Simulation summary

We ran DFT (r2SCAN) on orthorhombic Ni-Au-In-Bi compound Ni10Au2In3Bi [Pmmm] and found that its average volume per atom is 13.9 A^3/atom.

We ran r2SCAN+D3(BJ) on RuN3O3I [P63mc] (on the lattice of RuN3O3Br) (remark: doubtful) and found that its reciprocal of the direction-averaged inverse hole effective mass is 2.715 m0.

When Sc6O [P-31m] is calculated with r2SCAN+rVV10 (remark: doubtful: it includes the strain energy of another functional's geometry), the formation energy is -0.93 eV/atom.

We ran OFR2 on orthorhombic Mg3YTe4 (magnesium yttrium telluride) [Cmmm] and found that its density of states N(E) averaged over approximately E_F ± 0.2 eV is 0.372 states/eV per atom.

We ran DFT (PBEsol) on tetragonal Cr-Ir compound CrIr [P4/mmm] and found that its density of states N(E) averaged over approximately E_F ± 0.2 eV is 0.933 states/eV per atom, its average v_F is 4.251 10⁵ m/s, its VRH shear modulus G is 195.1 GPa, its E_Hill is 491.0 GPa, its C11 is 704.0 GPa and its C12 is 83.27 GPa.

We ran PET-OMat-S (machine-learned potential) on monoclinic Sr2PdI (strontium palladium iodide) [P21/m] (remark: without LO-TO splitting) and found that its highest optical phonon frequency at Γ is 132 cm⁻¹.

When C5H16N2O10P2 (P-1) at ambient pressure is measured, the volume is 8.76 Å³/atom (193 K, diffraction). We ran optPBE-vdW on triclinic C5H16N2O10P2 [P-1] (at 0.5 GPa) and found that its average volume per atom is 8.7 A^3/atom.

When tetragonal NpPSe [P4/nmm] is calculated with PBEsol+SOC, the density of states N(E) averaged over approximately E_F ± 0.2 eV is 1.762 states/eV per atom, the largest local spin magnetic moment μ_spin is 2.998 μB and the magnitude of the largest atomic orbital magnetic moment is 2.757 μB.

We ran DFT (PBEsol) on tetragonal Sr-Au-Ag-Sn compound Sr2Au4AgSn3 [P-4m2] (ε_biax = -1% in the (001) plane) and found that its density of states N(E) averaged over approximately E_F ± 0.2 eV is 0.372 states/eV per atom, its E_strained − E_unstrained is 1.044 meV atom⁻¹ and its mean in-plane stress (negative in compression) is -0.626 GPa.

When triclinic SrCaMg4Al4N8 [P1] is calculated with DFT (PBEsol), the average volume per atom is 12.1 A^3/atom.

We ran PET-OMat-S (machine-learned potential) on rhombohedral Hf5In2N3 (hafnium indium nitride) [R-3m] and found that its average volume per atom is 15.9 A^3/atom.

When cubic SnHg3S4 (tin mercury sulfide) [P-43m] is calculated with CAM-B3LYP+SOC, the calculated min. direct gap is 4.107 eV.

When trigonal InGaSSe2 [P3m1] (lattice fixed to that of InSbSSe2) is calculated with rev-vdW-DF2, the density of states N(E) averaged over approximately E_F ± 0.2 eV is 0.329 states/eV per atom.

We ran DFT (PBEsol) on trigonal Ru-Co-Cu-Al compound RuCoCu2Al6 [P3m1] and found that its K_0 is 134 GPa.

When tetragonal MgZrF6 (magnesium zirconium fluoride) [P4/mmm] (biaxially strained by +2.4% in the (001) plane, cell otherwise fixed) is calculated with SevenNet-0 (machine-learned potential), the E_strained − E_unstrained is 13.51 meV atom⁻¹ and the mean in-plane stress (negative in compression) is 5.005 GPa.

When hexagonal He [P63/mmc] is calculated with rVV10, the calculated E_gap is 18.05 eV.

When V3Ga [P63/mmc] is calculated with hybrid DFT (HSE06), the formation energy is -0.18 eV/atom.

We ran DFT (r2SCAN) on PbCdSSe [P2/m] and found that its a is 7.152 Å, its b-axis lattice constant is 4.131 Å, its cell length c is 7.154 Å, its crystal density is 7.174 g cm⁻³, its mean distance to the closest neighbouring atom is 2.900 Å and its conventional unit cell angle β is 109.4 degrees.

When rhombohedral GaBPAs [R3m] is calculated with PET-OMAD-S (machine-learned potential), the formation energy is 0.01 eV/atom.

When Cu [Im-3m] (at 2 GPa) is calculated with DFT (PBEsol), the density of states N(E) averaged over approximately E_F ± 0.2 eV is 0.304 states/eV per atom, the average v_F is 10.93 10⁵ m/s, the C11 is 168.0 GPa, the C12 is 177.4 GPa and the C44 is 120.2 GPa.

When WO3 (P21/c) is measured, the band gap is 2.7 eV (n-type). When β-WO3 [Pbcn] (+3.6% strain along [001], no Poisson relaxation) is calculated with PBEsol0, the calculated E_gap is 3.52 eV.

When tetragonal Mn-Fe-Ni-Ga compound MnFeNi4Ga2 [P4/mmm] (under uniaxial strain of +2% in the [001] direction) is calculated with HISS (remark: doubtful: it relaxed to a cell whose proportions differ from the given one's by over 8%), the magnetization M is 1.18 Bohr magnetons per atom.

We ran DFT (PBEsol) on cubic Ti-Ga compound TiGa4 [Im-3m] and found that its calculated E_gap is 0.00 eV.

We ran Stillinger-Weber (force field) on Cd5S3Te2 [Imm2] (-0.75% biaxial strain in the (010) plane) and found that its E_strained − E_unstrained is 0.993 meV atom⁻¹ and its mean in-plane stress (negative in compression) is -0.758 GPa.